Formula; Symmetry; Case; Method; Remark; Computed band gap [eV]; lab value
GaAlO3; R32; -; HSE06@PBE; -; 5.48; GaAlO3 (alloy, R-3c): band gap 6.45 eV (film, XPS energy-loss onset)
Al4P2AsSb(010) surface; No. 8; 10.1 Å thick layer; DFT (PBE); -; 0.70; -
Zn2GaAl2InO8; No. 12; -; HSE06@PBE; -; 3.94; -
GeSn2S3Se3; No. 8; -; DFT (r2SCAN); -; 0.80; -
GeBi2SeTe3; No. 160; 2D slab, layer count 1; LAK; -; 0.57; -
GePb2SiC3Sn; P1; -; DFT (PBEsol); -; 0.17; -
Mg6CdHgF16; No. 12; -; HSE06@PBE; -; 5.48; -
fluorite-type Al2Cu(111) surface; -; 6.6 Å thick layer; DFT (LDA); -; 0.00; bulk Al2Cu (Al2Cu type, I4/mcm): band gap 0 eV (a metal, no gap)
ScGaO3; No. 161; -; DFT (PBEsol); -; 3.87; -
HfZrO4(100) surface; No. 59; 7.1 Å thick layer; PBE0@PBE; -; 6.16; -
galena (PbS); -; -; DFT (r2SCAN); -; 0.70; band gap 0.41 eV (direct)
t-ZrO2; -; -; DFT (PBEsol); doubtful; 4.00; band gap 5.8 eV (tetragonal)
Ga3Al2P5(11-20) surface; No. 160; 3.9 Å thick layer; DFT (PBE); -; 2.04; -
GePbCSn; P3m1; (11-20) surface, 4.0 Å film; DFT (PBEsol); -; 0.43; -
Na5LiC6; No. 44; -; optB88-vdW; -; 3.62; -
Bi2Te3; No. 166; 2D slab, 2 ML; HSE06@PBE; -; 0.83; Bi2Te3 (rhombohedral tetradymite, R-3m): band gap 0.14 eV (film, 10 layers, 300 K, ARPES)